Calculated properties

| Compound | Symmetry | System | measured | Theory | Result |
|---|---|---|---|---|---|
| CaSn3 | Pm-3m, cubic | compare: mixture | volume 26.49 Å³/atom (diffraction), formation enthalpy -43 kcal/mol (298 K) | RPBE | GGA-RPBE atomic volume 28.25 Å3/atom; ΔE_f (RPBE) -0.338 eV per atom |
| Ba2Mg17 | R-3m, rhombohedral | compare: elements | - | RPBE | GGA-RPBE atomic volume 27.73 Å3/atom; ΔE_f (RPBE) -0.063 eV per atom |
| K2CuAuI4 | Fmm2, orthorhombic | compare: mixture | - | RPBE | GGA-RPBE atomic volume 61.07 Å3/atom; ΔE_f (RPBE) -0.830 eV per atom |
| CaY5As4 | P-3m1 | compare: mixture | - | RPBE | GGA-RPBE atomic volume 29.08 Å3/atom; ΔE_f (RPBE) -1.168 eV per atom |
| Zr3Cu3Sb4 | I-43d, cubic | compare: mixture | - | RPBE | GGA-RPBE atomic volume 20.60 Å3/atom; ΔE_f (RPBE) -0.241 eV per atom; largest atomic magnetic moment calculated with the RPBE functional 0.00 μ_B |
| Ca3GaN | Pm-3m, cubic | compare: mixture | - | RPBE | GGA-RPBE atomic volume 24.11 Å3/atom; ΔE_f (RPBE) -0.515 eV per atom |
| LiPdF2 | R-3m, rhombohedral | compare: mixture | - | RPBE | GGA-RPBE atomic volume 11.87 Å3/atom; ΔE_f (RPBE) -1.831 eV per atom |
| RhSn2 | I4/mcm | compare: structure | volume 19.37 Å³/atom (diffraction) | RPBE | GGA-RPBE atomic volume 20.71 Å3/atom; ΔE_f (RPBE) -0.345 eV per atom |
| PbBiTe | P3m1, trigonal | compare: mixture | - | RPBE | GGA-RPBE atomic volume 35.63 Å3/atom; ΔE_f (RPBE) 0.029 eV per atom |
| Li5Mg3Pd5Ge5 | R3m, rhombohedral | compare: mixture | - | RPBE | GGA-RPBE atomic volume 16.47 Å3/atom; ΔE_f (RPBE) -0.490 eV per atom |